Formula	Space group	System	experiment	Method	Remark	Result
RbBiF6	R-3	neutral F vacancy, 24-atom cell	-	r2SCAN0	-	computed max. energy gap near EF 3.214 eV; computed energy of the lowest unoccupied state relative to the highest occupied state 2.887 eV; total magnetic moment per cell 1 μ_B; maximum site-projected spin moment 0.170 μ_B
Ga6Al2As3Sb5	Pm	-	-	HSE06	-	computed max. energy gap near EF 1.003 eV; computed energy of the lowest unoccupied state relative to the highest occupied state 1.003 eV
Zn5Se3Te2	R3m	neutral Se-on-Te antisite (site 1 of 2), 40-atom cell	-	vdW-DF3-opt2	-	computed max. energy gap near EF 0.348 eV; computed energy of the lowest unoccupied state relative to the highest occupied state 0.348 eV
TiPtS2Se2	#6	V_S (q = 0) defect (next to 1 Pt and 2 Ti), 24-atom cell	-	HSE06	doubtful: the cells may differ in a second way, such as a distortion that only some of them made, so their differences needn't come from the stated change	computed max. energy gap near EF 0.880 eV; computed energy of the lowest unoccupied state relative to the highest occupied state 0.880 eV
Ti5Pt5Ge2Si3	#44	Hf_Ti defect (site 1 of 3), 10% Hf	-	evGW0@r2SCAN	-	computed max. energy gap near EF 1.487 eV; computed energy of the lowest unoccupied state relative to the highest occupied state 1.487 eV
Pb3SnSSe3	Pmm2	neutral Pb vacancy (site 1 of 3), 32-atom cell	-	optPBE-vdW	doubtful	computed max. energy gap near EF 0.275 eV
β-HgB4O7	-	Ga_Hg defect, 1 in 4	-	HSE06	-	computed max. energy gap near EF 3.642 eV; computed energy of the lowest unoccupied state relative to the highest occupied state 1.382 eV; total magnetic moment per cell 1 μ_B; maximum site-projected spin moment 0.263 μ_B
HfS3	#11	-	optical gap 1.95 eV (ZrSe3 type, diffuse reflectance spectroscopy)	HSE06+D3	-	computed max. energy gap near EF 1.928 eV; computed energy of the lowest unoccupied state relative to the highest occupied state 1.928 eV
M'-type YTaO4	-	Sn_Ta defect, 1 in 4	YTaO4 (P2/c): optical gap 5.1 eV (at an unstated temperature, from absorption and luminescence, on a powder)	PBEsol	-	computed max. energy gap near EF 4.082 eV; computed energy of the lowest unoccupied state relative to the highest occupied state 0.015 eV
BiInMn2O6	#146	-	-	r2SCANh	doubtful: the cell isn't fully relaxed	computed max. energy gap near EF 1.228 eV; computed energy of the lowest unoccupied state relative to the highest occupied state 1.228 eV; maximum site-projected spin moment 4.248 μ_B
anticotunnite Li2O	-	Si_Li defect (4-fold site), 1 in 32	undoped Li2O (Fm-3m): optical gap 6.6 eV (optical absorption)	HSE06	-	computed max. energy gap near EF 1.973 eV; computed energy of the lowest unoccupied state relative to the highest occupied state 1.890 eV; total magnetic moment per cell 1 μ_B; maximum site-projected spin moment 0.085 μ_B
zinc blende MgSe	-	Ge_Mg defect, 1 in 27	undoped MgSe (zincblende, F-43m): band gap 4.0 eV	HSE06	-	computed max. energy gap near EF 2.138 eV; computed energy of the lowest unoccupied state relative to the highest occupied state 2.138 eV
Mg2SiO4	Cmc21	Te substituting for Mg (4-fold site), 1 in 20	undoped Mg2SiO4 (forsterite, Pnma): optical gap 7.5 eV (single crystal, onset of absorption, possibly excitonic, band gap may be higher, optical transmission)	r2SCANh	-	computed max. energy gap near EF 3.718 eV; computed energy of the lowest unoccupied state relative to the highest occupied state 3.718 eV
In3Al3P5Sb	#8	-	-	HSE06	-	computed max. energy gap near EF 1.518 eV; computed energy of the lowest unoccupied state relative to the highest occupied state 1.518 eV
CaH2ZnSiO5	Cc	F substituting for O (site 5 of 5), 1 in 20	-	HSE06	-	computed max. energy gap near EF 4.699 eV; computed energy of the lowest unoccupied state relative to the highest occupied state 0.000 eV
NiHgF6	#148	-	-	HSE06	-	computed max. energy gap near EF 3.189 eV; computed energy of the lowest unoccupied state relative to the highest occupied state 3.189 eV
zinc blende InP	-	O_i (q = 0) defect, 32-atom cell	undoped InP (F-43m): band gap 1.35 eV (300 K)	evGW0@r2SCAN	-	computed max. energy gap near EF 1.170 eV; computed energy of the lowest unoccupied state relative to the highest occupied state 1.170 eV
NiBi2F8	-	V_F (q = 0) defect (next to 1 Ni) in a sheet, 33-atom cell	-	HSE06	doubtful	computed max. energy gap near EF 1.894 eV
La3CuSnSe7	#173	-	-	PBEsol+U	-	computed max. energy gap near EF 1.153 eV; computed energy of the lowest unoccupied state relative to the highest occupied state 1.153 eV
CaYCuSTe2	Cmcm	Sr substituting for Ca, 1 in 6	-	CAM-B3LYP	-	computed max. energy gap near EF 4.270 eV; computed energy of the lowest unoccupied state relative to the highest occupied state 4.270 eV
kesterite-type Cu2ZnGeS4	-	As_Ge defect, 1 in 4	undoped Cu2ZnGeS4 (I-4): band gap 2.25 eV (single crystal, spectroscopic ellipsometry at room temperature)	HSE06	-	computed max. energy gap near EF 0.823 eV; computed energy of the lowest unoccupied state relative to the highest occupied state 0.000 eV
K2HgGeSe4	I-42m	S substituting for Se, 1 in 16	-	DD-RSH-CAM	-	computed max. energy gap near EF 2.995 eV; computed energy of the lowest unoccupied state relative to the highest occupied state 2.995 eV
SrRu2O6	#162	Fe_Ru defect, 1 in 6	undoped SrRu2O6 (P-31m): band gap 0.4 eV (single crystal, 10 K, Ru L3 RIXS)	HSE06	-	computed max. energy gap near EF 1.835 eV; computed energy of the lowest unoccupied state relative to the highest occupied state 1.835 eV; total magnetic moment per cell 0.000 μ_B; maximum site-projected spin moment 2.685 μ_B
CaB2GeO6	#148	-	-	HSE06	-	computed max. energy gap near EF 6.725 eV; computed energy of the lowest unoccupied state relative to the highest occupied state 6.725 eV